crystal; space group; theory; remark; atomic volume [Å3/atom]; experimental value
trigonal ordered Ge0.25Si0.75; P3m1; SevenNet-l3i5 (machine-learned potential); -; 21.2; -
rhombohedral ordered Cd0.8Hg0.2S; R3m; MACE-MPA-0 (machine-learned potential); -; 26.5; -
In4AsSb3; Amm2; r2SCAN; -; 33.5; -
trigonal Cd2Hg2SeTe3; P3m1; PET-OMat-S (machine-learned potential); -; 35.1; -
tetragonal VWGe2Si2; P4/mmm; r2SCAN; -; 13.9; -
In2SeS; Cm; PBE+D3(BJ); -; 27.7; -
tetragonal Ba2HfZrO6; P4/mmm; SevenNet-l3i5+D3(BJ) (machine-learned potential); -; 14.9; -
triclinic IrPtRh4Co6; P1; PET-OMat-S (machine-learned potential); -; 12.9; -
monoclinic ordered Mg0.5Cd0.5Cl2; C2/m; PBEsol+D3; -; 22.6; -
tetragonal Sr2TiSnO6; P4/mbm; rigid-ion Morse (force field); -; 12.7; -
B-type scandium oxide; -; PBEsol; -; 10.9; Sc2O3 (Ia-3): volume = 11.92 Å³/atom (diffraction)
SrCuO2; Cmcm; PBE; -; 14.8; -
Bi2O2BrCl; Imma; SevenNet-l3i5+D3(BJ) (machine-learned potential); -; 19.7; -
triclinic ordered InP0.5As0.5; P1; PET-OMAD-S+D3(BJ) (machine-learned potential); -; 26.0; -
Cd2SSe; R3m; PBE; -; 27.9; -
orthorhombic Y4S3O3; Pnc2; PBEsol; -; 20.3; -
VPBr; P3m1; PBE+D3(BJ); -; 18.8; -
MgHg2ZnTe4; I-4; PET-OMat-S (machine-learned potential); -; 34.3; -
triclinic TaWSi4; P-1; PET-MAD-S 1.6 (machine-learned potential); -; 13.8; -
monoclinic ordered Si0.5Sn0.5; C2/m; PBE; -; 28.2; -
GeSc2Se2Te2; F222; PET-OMat-S (machine-learned potential); -; 26.9; -
orthorhombic W2MoReS8; Pmm2; GFN1-xTB (tight binding); doubtful: it relaxed to a cell whose proportions differ from the given one's by over 8%; 17.3; -
wurtzite GaSb; P63mc; PBE; -; 29.9; -
rhombohedral GaInO3; R3; PBEsol; -; 11.6; GaInO3 (P63/mmc): volume = 11.42 Å³/atom (diffraction)